Simulation summary

Calculations on the (112̄0) surface of MgZnSSe (P3m1) (d_slab = 12.1 Å) with PBE yield a theoretical smallest direct gap of 2.345 eV. Calculations on the (010) surface of AlBN₂ (Pmc2₁) (d_slab = 5.0 Å) with PBE yield a theoretical smallest direct gap of 1.966 eV. Experiment gives HfNCl (R-3m) a smallest direct gap of 4.0 eV (powder, optical spectroscopy). With PBE+D3(BJ), we obtain for SmSI-type HfNCl a theoretical smallest direct gap of 2.526 eV. With LDA, we obtain for SnGeS2 (Pmc21) a theoretical smallest direct gap of 0.943 eV. Calculations on the (001) surface of CsGaS₂-mC16 (d_slab = 16.6 Å) with HSE06@PBE yield a theoretical smallest direct gap of 3.695 eV. Calculations on orthorhombic CsAgCl₂ with HSE06@PBE yield a theoretical smallest direct gap of 4.103 eV. In the lab, Cu2GeS3 (Cc) shows a band gap of 1.65 eV (powder, 295 K, quantum-efficiency edge). With B3LYP, we obtain for monoclinic Cu₂GeS₃ a theoretical smallest direct gap of 1.230 eV. Calculations on a free-standing 2D crystal of BiInSe₃ (R3m) (3 monolayers) with PBE+D3(BJ) yield a theoretical smallest direct gap of 0.892 eV. Calculations on a sheet of SnPb3O4 (I4mm) (1 layer) with HSE06@PBE yield a theoretical smallest direct gap of 3.336 eV. With PBE+D3(BJ), we obtain for a free-standing 2D crystal of MoSeTe (R3m) (3 monolayers) (remark: doubtful: the gap is so narrow that the bands may be crossed or inverted) a theoretical smallest direct gap of 0.148 eV. With PBE+D3(BJ), we obtain for a free-standing 2D crystal of Al₂InGaTeSe₃ (Cm) (4 monolayers) a theoretical smallest direct gap of 0.992 eV. With PBE0@PBE, we obtain for a free-standing 2D crystal of CdBiO₂Cl (P2₁/m) (2 monolayers) a theoretical smallest direct gap of 4.861 eV. Calculations on In₃P₂Sb (Imm2) with HSE06 yield a theoretical smallest direct gap of 0.485 eV. In the lab, GaSe (R3m) shows a band gap of 2.0 eV. Calculations on 3R-GaSe with revPBE+D3(BJ) yield a theoretical smallest direct gap of 0.877 eV. Calculations on a free-standing 2D crystal of MoSSe (Cm) (2 monolayers) with vdW-DF yield a theoretical smallest direct gap of 1.491 eV. With LDA, we obtain for Sr₂Ca₂SiGe (Pmn2₁) a theoretical smallest direct gap of 0.325 eV. Calculations on the (11-20) surface of SnSiC2 (P63mc) (5.0 Å film) with PBE yield a theoretical smallest direct gap of 0.199 eV. Calculations on the (112̄0) surface of In₂GaAlN₄ (P3m1) (d_slab = 8.4 Å) with HSE06@PBE yield a theoretical smallest direct gap of 1.754 eV. With HSE06@PBE, we obtain for the (010) surface of GeSiO₄ (Cc) (d_slab = 4.4 Å) a theoretical smallest direct gap of 6.224 eV. With PBE, we obtain for GeSiC₂ (R3m) a theoretical smallest direct gap of 2.019 eV. Calculations on the (11-20) surface of CaFCl (P63/mmc) (9.8 Å film) with r2SCAN+rVV10 yield a theoretical smallest direct gap of 5.675 eV. Calculations on the (112̄0) surface of Mg₂ZnS₃ (P3̄m1) (d_slab = 5.4 Å) with PBE+D3 yield a theoretical smallest direct gap of 0.327 eV. With r2SCAN, we obtain for Mg₂CdZn₂Te₅ (Imm2) a theoretical smallest direct gap of 1.933 eV. Calculations on the (112̄0) surface of SnSi₃ (P3m1) (d_slab = 8.0 Å, hydrogen termination) with HSE06 yield a theoretical smallest direct gap of 2.555 eV. With HSE06@PBE, we obtain for the (110) surface of Rb₃BrI₂ (P4/mmm) (d_slab = 9.1 Å) a theoretical smallest direct gap of 4.243 eV. In experiments on bulk ScN (rock-salt, Fm-3m), the smallest direct gap is 2.1 eV. Calculations on the (110) surface of cubic ScN (d_slab = 6.4 Å) with r2SCAN yield a theoretical smallest direct gap of 1.506 eV. Calculations on the (001) surface of LuNbO₄ (P2/c) (d_slab = 7.8 Å) with r2SCAN+rVV10 yield a theoretical smallest direct gap of 3.896 eV. Experiment gives MgGeN2 (Pna21) a band gap of 4.28 eV (film, optical transmittance). Calculations on the (100) surface of orthorhombic MgGeN₂ (Pna2₁) (d_slab = 8.2 Å) with LDA yield a theoretical smallest direct gap of 1.433 eV. With HSE06@PBE, we obtain for the (112̄0) surface of Sn₂PbSeTe₂ (P3m1) (d_slab = 6.6 Å) a theoretical smallest direct gap of 0.893 eV. With HSE06@PBE, we obtain for the (001) surface of SnGeO4 (P21/c) (5.1 Å film) a theoretical smallest direct gap of 2.572 eV. In the lab, GaSb (P63mc) shows a band gap of 0.84 eV (nanostructure, monochromated valence EELS onset). With r2SCAN, we obtain for the (101̄0) surface of 2H-GaSb (d_slab = 7.6 Å) a theoretical smallest direct gap of 0.914 eV. Calculations on the (010) surface of Cd3ZnS2Se2 (Cm) (6.3 Å film) with PBE yield a theoretical smallest direct gap of 1.661 eV.